Calculated properties

1. BaBe2N2 (#140): r2SCAN+rVV10 average volume per atom 13 Å³/atom
2. Ba4FeNbO8 (#14): r2SCAN+U average volume per atom 17 Å³/atom
3. rock-salt thorium monocarbide, no spin: r2SCAN average volume per atom 19 Å³/atom
4. scheelite-type europium(II) molybdate: r2SCAN+U+rVV10 average volume per atom 13 Å³/atom
5. Ti2VO5 (#15): r2SCAN+U average volume per atom 11 Å³/atom
6. D023 MnPd3: r2SCAN average volume per atom 15 Å³/atom [lab value: volume = 14.83 Å³/atom (diffraction)]
7. MnAl3 (P-6m2), no spin: r2SCAN average volume per atom 14 Å³/atom
8. Ba2Mg3H10 (#12): r2SCAN+rVV10 average volume per atom 13 Å³/atom
9. SrAuO2 (#12): r2SCAN average volume per atom 16 Å³/atom
10. wurtzite zinc telluride (#186): r2SCAN+rVV10 average volume per atom 28 Å³/atom [lab value: volume = 27.59 Å³/atom (diffraction)]
11. Y3ScO6 (#206): r2SCAN average volume per atom 14 Å³/atom
12. ZnIn2GeN4 (#121): r2SCAN average volume per atom 13 Å³/atom
13. CoAl3O6 (#146): HSE06 average volume per atom 8 Å³/atom
14. TmMn6Sn6 (P6/mmm): r2SCAN average volume per atom 19 Å³/atom
15. Cs2VF5 (#62): r2SCANh average volume per atom 19 Å³/atom
16. MoFeP (Pnma): r2SCAN average volume per atom 12 Å³/atom
17. potassium trithionate (#62): r2SCAN average volume per atom 17 Å³/atom [lab value: volume = 17.43 Å³/atom (diffraction)]
18. Sr2Ag2O5 (#33): r2SCAN+U+rVV10 average volume per atom 15 Å³/atom
19. Ti2O(PO4)2·2H2O (P-1): r2SCAN+rVV10 average volume per atom 11 Å³/atom [lab value: volume = 10.96 Å³/atom (diffraction)]
20. HfVTc (#74): r2SCAN average volume per atom 16 Å³/atom
21. Cs2K5O2Br3 (#139): r2SCAN+rVV10 average volume per atom 31 Å³/atom
22. CrB-type BaPb (#63): LDA average volume per atom 38 Å³/atom
23. NaPd3H2 (#123): r2SCAN average volume per atom 11 Å³/atom
24. SrAl2Se4 (#15): r2SCAN average volume per atom 28 Å³/atom